Computed values

At the PET-OMat-S (machine-learned potential) level, Sn_Ga in GaAlAsSb (Pmm2) (site fraction 1/8) shows a substitution energy of 0.63 eV.
At the DFT-PBE level, Ge₅Si₄C₃ (Cm) shows a cell parameter a of 13.46 Å, a lattice constant b of 3.523 Å, a cell length c of 8.600 Å, a density of 4.344 g/cm^3, a mean nearest-neighbour distance of 2.009 Å and a cell angle beta (conventional cell) of 106.4 degrees.
At the DFT-PBEsol level, Ge_Si (q = 0) in SnSi₂Ge₃ (I4̄m2) (relative to the pure elements, supercell of 30 atoms) shows a formation enthalpy of -0.08 eV.
According to HSE06@PBE, a 2D slab of GeSb₂Se₂Te₂ has a calculated largest energy gap near the Fermi level of 1.014 eV and a calculated E_LUMO − E_HOMO of 1.014 eV.
At the DFT (r2SCAN) level, a (010) slab of TiVSi₄ (Amm2) (film 5.2 angstroms in thickness) shows a work function φ of 4.56 eV.
According to DFT-PBEsol, Al_Cu (q = 0) in fluorite-type Al₂Cu (simulation box of 24 atoms) has a near-Fermi-level density of states (DOS, window half-width ≈ 0.4 eV) of 0.277 states/eV per atom.
Experimentally, MgZn3O4 (alloy, P63mc) has a band gap of 3.83 eV (film, optical absorption). At the DFT-PBE level, a (010) slab of MgZn₃O₄ (Cm) (film 4.9 angstroms in thickness) shows a calculated band gap of 1.86 eV.
At the DFT (LDA) level, a (010) slab of Ga₂GeSiO₇ (Cm) (film 8.1 angstroms in thickness) shows a conduction band minimum below the vacuum level of 5.92 eV.
At the PW91 level, the (100) surface of GaPO4 (I-4) (9.9 Å film) (remark: doubtful: it includes the strain energy of another functional's geometry) shows a surface formation energy of 0.83 J/m^2.
According to DFT-PBEsol, Pt₆Li₃Pd (Pm) has an average bond length from Pd to its 12 closest atoms of 2.712 Å and an average bond length from Li to its 12 closest atoms of 2.686 Å.
According to HSE06@PBE, a (0001) film of SiO2 (about 9 Å thick, with S for the outermost O) has a VBM depth below vacuum of 7.98 eV.
At the DFT-PBEsol level, As_Ga (q = 0) (next to 2 As and 2 P) in Ga₂Al₃P₃As₂ (Cm) (simulation box of 30 atoms) shows a mean outward NN displacement Δr around the defect of 0.136 Å and a max. displacement of host atoms of 0.206 Å.